* ZnGa2SnN4 in I-4: PBEsol (remark: doubtful) low-frequency dielectric constant 12
* Li2AlRhO4 in P2/m: PBEsol low-frequency dielectric constant 16
* Sr2ScNbO6 in Fm-3m: r2SCAN low-frequency dielectric constant 119
* BaSrAg2Te2F2 in P4mm: r2SCAN low-frequency dielectric constant 13
* Cd2GeSe4 in I-42m, (001)-plane biaxial strain: +2.4%: PBEsol low-frequency dielectric constant 11
* Mg5Se4Te in R3m: PBEsol low-frequency dielectric constant 8
* Ba2SrWO6 in C2/m: r²SCAN+D3(BJ) low-frequency dielectric constant 24
* SrIn2O4 in Pnma, -1.2% uniaxial strain along [001]: r2SCAN low-frequency dielectric constant 13; vs experiment: unstrained SrIn2O4 (Pnma): static permittivity 12.3 (polycrystal, 96.5% dense, microwave dielectric measurement)
* Rb2TeS2 in Cmc21, +3% biaxial (001) strain at constant perpendicular cell length: r2SCAN low-frequency dielectric constant 9
* SnGe4O9 in C2: PBEsol low-frequency dielectric constant 21
* Ga3AlPAs3 in Pmm2, +1% biaxial strain in the (001) plane: r2SCAN low-frequency dielectric constant 12
* InGaAlBAs4 in I-4, on the lattice of InGaAlBP4: r2SCAN (remark: doubtful) low-frequency dielectric constant 12
* Li3PSe3S in Cm: r2SCAN low-frequency dielectric constant 7
* ZnCd2C3N6 in C2/m: PBEsol low-frequency dielectric constant 14
* ScVO4 in P2/c: r2SCAN (remark: doubtful: two programs disagree under PBEsol) low-frequency dielectric constant 63
* NaHS in I4/m: r2SCAN low-frequency dielectric constant 9
* Al2GaP3 in R3: r2SCAN low-frequency dielectric constant 10
* Rb2GeF2Cl4 in I4/mmm: r2SCAN low-frequency dielectric constant 6
* Cs2MgPbSe2S2 in C2: PBEsol (remark: doubtful) low-frequency dielectric constant 9
* SrO in P63mc: PBEsol low-frequency dielectric constant 7; vs experiment: SrO (phase not stated): static permittivity 13.3 (ceramic, at 1 MHz)
* Cs2Mg2Au2Se3S in Cm: PBEsol low-frequency dielectric constant 10
* Zr3GeO8 in Pmmm: r2SCAN low-frequency dielectric constant 34
* BeMg3TeS3 in Cm: r2SCAN low-frequency dielectric constant 9
* CdZnSnSe4 in I-4: r2SCAN low-frequency dielectric constant 10